{"formula": "monoclinic Ca₂Fe₇O₁₁", "sg": "C2/m", "xc": "r2SCAN+U", "largest atomic magnetic moment [μB]": 3.88, "J_s [T]": 0.00, "energy of the lowest non-ferromagnetic order relative to the ferromagnetic state [meV per magnetic atom]": -89}
{"formula": "orthorhombic Hf₃AuN", "sg": "Cmcm", "xc": "r2SCAN meta-GGA", "formation energy from the elements [eV per atom]": -1.12}
{"formula": "hexagonal ordered Hf₀.₅Zr₀.₅", "sg": "P6̄m2", "case": "(112̄0) surface plane", "xc": "r2SCAN meta-GGA", "workfunction [eV]": 3.09}
{"formula": "orthorhombic In₂₄PaV₇O₅₆", "sg": "Fmm2", "xc": "HSE06 hybrid DFT", "calculated band gap [eV]": 2.89}
{"formula": "Ni5InAl2", "sg": "Cmmm", "case": "(010) surface, no spin", "xc": "r2SCAN meta-GGA", "workfunction [eV]": 4.23}
{"formula": "tetragonal Pr₂ErSi₂", "sg": "P4/mbm", "case": "(310) surface plane", "xc": "r2SCAN meta-GGA", "E_surf [J m⁻²]": 1.19}
{"formula": "orthorhombic CsLuCdTe₃", "sg": "Cmcm", "xc": "r2SCAN+rVV10", "shear modulus [GPa]": 15, "E [GPa]": 38}
{"formula": "orthorhombic Ba₃Ag₃Cd₂", "sg": "Cmcm", "case": "(001) surface plane", "xc": "r2SCAN meta-GGA", "E_surf [J m⁻²]": 0.45}
{"formula": "rhombohedral BiSbTe₃", "sg": "R3m", "case": "interstitial S atom", "xc": "the study of a defect (r2SCAN+rVV10, against HSE06's band edges)", "energy of formation of the defect with the Fermi energy at the gap centre, in the growth limit that favours it [eV]": 1.21, "formation energy of the interstitial with the Fermi level at midgap, referenced to the pure element [eV]": 0.85}
{"formula": "orthorhombic IrGe", "sg": "Pnma", "xc": "r2SCAN meta-GGA", "atomic volume [A^3/atom]": 15.6, "measured": "volume = 15.37 Å³/atom (diffraction)"}
{"formula": "monoclinic Bi₃AsTe₂", "sg": "C2/c", "xc": "r2SCAN+rVV10", "atomic volume [A^3/atom]": 30.8}
{"formula": "monoclinic LaWBO₆", "sg": "P2₁", "xc": "r2SCAN+rVV10", "total magnetic moment per atom [Bohr magnetons per atom]": 0.00}
{"formula": "orthorhombic CrSeCl", "sg": "Pmmn", "xc": "HSE06 hybrid DFT", "calculated direct band gap [eV]": 1.27}
{"formula": "rhombohedral Sr₆ScGa(BO₃)₆", "sg": "R3̄", "xc": "r2SCAN meta-GGA", "total magnetic moment per atom [Bohr magnetons per atom]": 0.00}
{"formula": "tetragonal Ba₈AgTa₇O₁₆N₈", "sg": "P4mm", "xc": "r2SCAN meta-GGA", "shear modulus [GPa]": 86, "E [GPa]": 215}
{"formula": "cubic V₆AuAl", "sg": "Pm3̄", "case": "(321) surface plane", "xc": "r2SCAN meta-GGA", "E_surf [J m⁻²]": 2.41}
{"formula": "orthorhombic ordered Hg₀.₂₅Cd₀.₇₅O", "sg": "Pmn2₁", "case": "(110) surface plane", "xc": "r2SCAN meta-GGA", "remark": "perhaps lowered by a distortion", "E_surf [J m⁻²]": 0.77}
{"formula": "tetragonal CdZnSi₂P₄", "sg": "I4̄", "case": "In-for-Si substitution", "xc": "r2SCAN, against HSE06's band edges", "defect acceptor level above the valence band edge [eV]": 0.23, "deepest defect transition level, from the nearer of the VBM and CBM [eV]": 0.23, "defect-related photoluminescence (PL) peak energy [eV]": 1.82, "classical capture barrier [eV]": 9.53}
{"formula": "Ag2InAlSe4", "sg": "I-4", "xc": "DD-r2SCANH with spin-orbit coupling", "calculated band gap [eV]": 1.81}
{"formula": "Rb4SBr2", "sg": "I41/amd", "xc": "r2SCAN+rVV10", "mass density [g/cm3]": 3.21, "signed distance to the hull of all other phases (positive above) [meV/atom]": 51, "cohesive energy [eV per atom]": 2.95}
{"formula": "monoclinic Sr₇Cu₁₆TiO₂₄", "sg": "Cm", "xc": "r2SCAN meta-GGA", "formation energy from the elements [eV per atom]": -1.51}
{"formula": "rhombohedral Zr₃TaSe₈", "sg": "R3̄m", "xc": "r2SCAN meta-GGA", "specific surface energy of the easiest face in its most favourable termination [J m⁻²]": 0.04, "WF of the most easily formed facet in its most stable termination [eV]": 5.12}
{"formula": "triclinic Ca₁₆Zr₁₅TiO₄₈", "sg": "P1̄", "xc": "r2SCAN0", "total magnetic moment per atom [Bohr magnetons per atom]": 0.00}
{"formula": "orthorhombic GdHg₅", "sg": "Cmmm", "xc": "r2SCAN meta-GGA", "mass density [g/cm3]": 13.29, "signed distance to the hull of all other phases (positive above) [meV/atom]": 10, "cohesive energy [eV per atom]": 1.32, "N(E_F) [per eV per atom]": 0.46}